{"formula": "tetragonal HfO2(100)", "case": "3.5 Å film", "expt.": "HfO2 (phase not stated): electron affinity = 2.5 eV", "xc": "LDA", "E_vac − E_CBM [eV]": 2.55}
{"formula": "HfSiO4(110)", "sg": "F-43m, no. 216", "case": "8.7 Å film", "xc": "PBE", "E_vac − E_CBM [eV]": 5.14}
{"formula": "α-MoO3", "sg": "Pnma, no. 62", "case": "isolated sheet, 1 layer", "expt.": "MoO3 (Pnma): electron affinity = 6.4 eV", "xc": "rev-vdW-DF2", "E_vac − E_CBM [eV]": 7.02}
{"formula": "ZnMgO2(11-20)", "sg": "P3m1, no. 156", "case": "8.2 Å film", "xc": "PBE+D3(BJ)", "E_vac − E_CBM [eV]": 3.65}
{"formula": "Pt3SSe5", "sg": "Cm, no. 8", "case": "isolated sheet, 2 layers", "xc": "optB86b-vdW", "remark": "doubtful", "E_vac − E_CBM [eV]": 4.95}
{"formula": "cubic CdSe(110)", "sg": "F-43m, no. 216", "case": "4.3 Å film", "expt.": "CdSe (wurtzite, P63mc): electron affinity = 4.95 eV (300 K)", "xc": "PBE+D4", "E_vac − E_CBM [eV]": 3.84}
{"formula": "Bi2Sb4Te9", "sg": "Cm, no. 8", "case": "isolated sheet, 2 layers", "xc": "PBEsol+D3(BJ)", "E_vac − E_CBM [eV]": 4.50}
{"formula": "rock-salt CaSe(001)", "sg": "Fm-3m, no. 225", "case": "14.7 Å film", "expt.": "CaSe (Fm-3m): electron affinity = 2.32 eV (temperature dependence of conductivity and thermionic emission)", "xc": "r2SCAN", "E_vac − E_CBM [eV]": 2.36}
{"formula": "InBP2", "sg": "P3m1", "case": "(11-20) surface, 7.2 Å film", "xc": "optB86b-vdW", "E_vac − E_CBM [eV]": 4.35}
{"formula": "MoWTeS3", "case": "isolated sheet", "xc": "HSE06", "remark": "doubtful", "E_vac − E_CBM [eV]": 3.40}
{"formula": "Ta2O5(010)", "sg": "Pmmn, no. 59", "case": "13.0 Å film", "expt.": "Ta2O5 (phase not stated): electron affinity = 3.3 eV", "xc": "PBE", "E_vac − E_CBM [eV]": 4.33}
{"formula": "SnHfO4(010)", "sg": "Cmmm, no. 65", "case": "6.9 Å film", "xc": "PBE", "E_vac − E_CBM [eV]": 4.92}
{"formula": "AlN", "sg": "Fm-3m", "case": "(001) surface, 12.2 Å film", "expt.": "AlN (P63mc): electron affinity = 1.9 eV", "xc": "HSE06", "E_vac − E_CBM [eV]": 1.24}
{"formula": "HfTiS4", "sg": "Pc", "case": "(010) surface, 18.6 Å film", "xc": "PBEsol", "E_vac − E_CBM [eV]": 5.35}
{"formula": "In2PBr(100)", "sg": "Pmn2_1, no. 31", "case": "4.1 Å film", "xc": "RPBE", "E_vac − E_CBM [eV]": 4.20}
{"formula": "wurtzite InP", "sg": "P63mc", "case": "(11-20) surface, 4.2 Å film", "expt.": "InP (zincblende, F-43m): electron affinity = 4.5 eV (298 K)", "xc": "PBE", "E_vac − E_CBM [eV]": 3.53}